First-principles data

* tetragonal InFe2Ti (P4/mmm): PBEsol+SOC density of states within about 0.2 eV of the Fermi level 0.927 states/eV per atom, largest spin moment on one atom 0.779 μB, largest orbital moment on one atom, in size 0.027 μB
* monoclinic CuLiRbAs (P21/m), (001) in-plane biaxial strain of +3%: hybrid DFT (HSE06) theoretical smallest direct gap 1.597 eV, energy relative to the unstrained cell 6.943 meV/atom, mean in-plane stress, positive in tension 1.317 GPa
* demicheleite-(Br) (BiSBr) (Pnma): PBE0@PBE theoretical band gap 3.32 eV [experiment: band gap 1.95 eV (experimental value quoted from Springer Materials)]
* AuIn2 (Fm-3m), +3% biaxial strain in the (110) plane: hybrid DFT (HSE06) density of states within about 0.2 eV of the Fermi level 0.317 states/eV per atom, mean Fermi velocity 13.13 10⁵ m/s, energy relative to the unstrained cell 7.790 meV/atom, mean in-plane stress, positive in tension 1.917 GPa